Task: estimate the DFT (r2SCAN) result for Co6Ir in I4/mmm, no. 139.
Answer: density 10.92 g cm⁻³, decomposition energy (negative if stable) 147 meV/atom, crystal binding energy relative to isolated atoms 4.92 eV/atom and total DOS at the Fermi energy 0.78 per eV per atom

Q: What does DFT (r2SCAN) give for Hf2Zn in I4/mmm, no. 139?
A: The magnetization M is 0.00 μB per atom.

Task: estimate the r2SCAN+U result for Ca4MgO5 in Pmn21, no. 31 (no spin).
Answer: formation enthalpy -3.20 eV/atom

Task: estimate the r2SCAN+U result for Ti6VTc3O20 in I41md, no. 109.
Answer: formation enthalpy -2.75 eV/atom

Task: estimate the r2SCAN+rVV10 result for GeSi2Se6 in P21/c, no. 14.
Answer: mean atomic volume 27.0 Å3/atom

Task: estimate the hybrid DFT (HSE06) result for Th3SbAs3 in P-4, no. 81.
Answer: calculated Eg^dir 0.49 eV and calculated band gap with SOC 0.16 eV

Task: estimate the DFT (r2SCAN) result for lead(II) titanate in Pbcm, no. 57.
Answer: formation enthalpy -2.49 eV/atom
When PbTiO3 (P4mm) is measured, the formation enthalpy is -1194 kJ/mol (298 K, Kubaschewski's thermochemical tables).

Q: What does DFT (r2SCAN) give for Ti2TcO6 in P-31m, no. 162?
A: The bulk modulus is 240 GPa.

Task: estimate the hybrid DFT (HSE06) result for SrBiRuO6 in P312, no. 149.
Answer: calculated Eg^dir 2.23 eV

Task: estimate the DFT (r2SCAN) result for La2PdIrO6 in P21/m.
Answer: magnetization M 0.00 μB per atom

Task: estimate the r2SCAN+rVV10 result for CuZrSbO5 in Cc, no. 9.
Answer: formation enthalpy -2.14 eV/atom

Task: estimate the DFT (r2SCAN) result for La5Ga2O2 in Ima2.
Answer: formation enthalpy -1.65 eV/atom